DFT-r2SCAN gives the (104) surface of tetragonal MnFe3Al4 [No. 123] a work function Φ of 4.61 eV.
Experiment gives LaPO4 (P21/c) a formation enthalpy of -1994 kJ/mol (powder, 298 K, oxide melt solution calorimetry). DFT-r2SCAN gives monazite LaPO4 an E_f of -3.31 eV/atom.
DFT-r2SCAN predicts that the (10-10) surface of trigonal MgMn2Sb2 [No. 164] (remark: may be polar) has a surface energy of 0.74 J/m2.
AMSET without the carriers' screening of phonons (r2SCAN's bands fitted to HSE06's, with spin-orbit coupling) gives Mg2TeSe [R3m] a p-type carrier mobility at 600 K computed with AMSET of 12 cm² V⁻¹ s⁻¹, a maximum p-type power factor at 600 K from AMSET of 4.3 μW/(cm K²), an AMSET-predicted Seebeck coefficient α at nh = 10¹⁹ cm⁻³ and T = 600 K of 368 μV K⁻¹, a ZT_max (p-type, T = 600 K, κph assumed) of 0.23, a hole mobility μh at 600 K along the second-highest-mobility axis (AMSET) of 17 cm² V⁻¹ s⁻¹ and a polar optical phonon scattering rate of holes in the pure crystal at 600 K of 195.3 per ps.
DFT-r2SCAN predicts that orthorhombic CdAsP [No. 33] has a theoretical density of 4.79 g/cm3, an energy relative to competing phases of 26 meV/atom and an atomisation energy per atom of 2.59 eV/atom.
Experimentally, Ho2O3 (Ia-3) has a bulk modulus of 134 GPa (293 K). DFT-r2SCAN predicts that monoclinic Ho2O3 [No. 12] has a bulk modulus B0 of 165 GPa.
TASK predicts that trigonal MgBe2P2 [No. 164] has a calculated difference between the minimum direct gap and the fundamental gap with the TASK functional of 1.75 eV.
DFT-r2SCAN gives tetragonal CdBe4Te5 [No. 119] an E_f of -0.45 eV/atom.